tetragonal NaMgAs (P4/nmm, tetragonal), +2% biaxial strain in the (001) plane, other dimensions held
functional: GW (G0W0@PBE)
theoretical minimum direct band gap: 1.717 eV

tetragonal HfSnS₄ (I4̄, tetragonal)
functional: PET-OMAD-S (machine-learned potential)
formation energy: -0.73 eV per atom

trigonal BaGe₂ (P3̄m1, trigonal)
functional: DFT (LDA)
lowest Γ-point phonon frequency excluding acoustic modes (imaginary reported as negative): 107.2 1/cm

tetragonal CaPd₂P₂ (I4/mmm, tetragonal)
functional: DFT (PBEsol)
electron-phonon resistivity at 300 K: 17.9 μΩ cm

B1 RbF
functional: DFT (PBE)
remark: without LO-TO splitting
top zone-centre optical mode: 132 1/cm
lab value: highest zone-centre phonon = 156 cm⁻¹ (far-infrared reflection)

K8TeSe3 (Pm-3m)
functional: PBEsol+D3(BJ)
vt (polycrystal): 1.832 km/s
Debye temperature from elastic constants: 185.1 K

trigonal PbAs₂O₆ (P3̄1m, trigonal)
functional: PET-OMAD-S (machine-learned potential)
G_VRH: 54.44 GPa
Young's modulus (Voigt–Reuss–Hill average): 141.4 GPa
elastic stiffness coefficient c11: 258.2 GPa
elastic stiffness coefficient c12: 110.1 GPa
elastic stiffness coefficient c13: 63.14 GPa
elastic stiffness coefficient c33: 137.5 GPa

monoclinic CdZn₃S₄ (Cm, monoclinic)
functional: DFT (PBEsol)
crystal density: 4.403 g/cm³
⟨dNN⟩: 2.346 angstrom
unit-cell parameter a: 14.36 angstrom
unit cell dimension b: 3.859 angstrom
c: 6.714 angstrom
β (conventional cell): 117.7 degrees

cubic MgCNi₃ (Pm3̄m, cubic), at 12 GPa
functional: DFT (PBE)
volume per atom: 10.5 A^3/atom

tetragonal NbAs (I4₁md, tetragonal), at 10 GPa
functional: PET-OMAD-S (machine-learned potential)
remark: without LO-TO splitting
top zone-centre optical mode: 306 1/cm
lab value: NbAs (I41md): highest zone-centre phonon = 268 cm⁻¹ (at room temperature, by Raman spectroscopy, on a single crystal)

Ti2Cd (I4/mmm), +0.8% biaxial strain in the (001) plane
functional: MACE-MPA-0 (machine-learned potential)
volume per atom: 18.4 A^3/atom
lab value: unstrained Ti2Cd (I4/mmm): volume = 18.36 Å³/atom (diffraction)

hexagonal BaAuAs (P6₃/mmc, hexagonal)
functional: PET-OMAD-S (machine-learned potential)
volume per atom: 26.7 A^3/atom

CaF2-type NiSi₂, -0.75% uniaxial strain along [001]
functional: vdW-DF
theoretical E_gap: 0.00 eV

hcp Hf
functional: DFT (PBEsol)
unit-cell parameter a: 3.156 angstrom
c: 4.993 angstrom
crystal density: 13.76 g/cm³
⟨dNN⟩: 3.091 angstrom
lab value: a = 3.195 Å, density = 13.31 g/cm³ (hexagonal, 298 K)

Nb₂CAs MAX phase
functional: BLYP
volume per atom: 15.1 A^3/atom

hexagonal KO (P6₃/mmc, hexagonal)
functional: GW (G0W0@PBE)
theoretical minimum direct band gap: 5.102 eV